r2SCAN meta-GGA predicts that Ba6Ga4O15Y2 in P2/c, no. 13 has a ρ of 5.75 g/cm^3, an E_hull (compound itself excluded from the hull) of -14 meV per atom and a cohesive energy (E_coh) of 5.64 eV per atom. r2SCAN meta-GGA gives LaMnSbO6 in P312 a ρ of 5.75 g/cm^3, an E_hull (compound itself excluded from the hull) of -39 meV per atom and a cohesive energy (E_coh) of 5.40 eV per atom. PBEsol+DMFT at 600 K with a fixed double counting gives Fe4YZr in F-43m, no. 216 a magnetic-ion share of the DMFT DOS at the gap edge where that share is smaller (0 if gapless or if a wide band sets the gap) of 0.00 % and an average long-lived magnetic moment of the Fe atoms from DMFT of 1.22 Bohr magnetons. G0W0 with spin-orbit coupling predicts that antiperovskite NSbSr3 in Pm-3m, no. 221 has a theoretical bandgap energy of 1.1 eV. In the lab, NSbSr3 (Pm-3m) shows a band gap of 1.15 eV (powder, diffuse reflectance).